When GdOsB2 in Pnma is calculated with DFT (PBE), the formation energy from the elements is -0.52 eV atom⁻¹.

We ran r2SCAN meta-GGA on eta-TiNi3 in P63/mmc and found that its atomic volume is 11.4 A^3/atom. Measurements on it find a volume of 11.67 Å³/atom (diffraction).

When Mn2O4H in No. 31 is calculated with r²SCAN+rVV10, the atomic volume is 9.1 A^3/atom.

We ran r²SCAN+U on Cr2La4O4I9 in No. 12 (remark: the magnetic order is undecided) and found that its highest magnetic moment on any atom is 3.56 Bohr magnetons, its magnetic polarization J is 0.00 T and its magnetic energy difference ΔE = E_other − EFM (lowest-energy other order) is 0.0 meV per magnetic atom.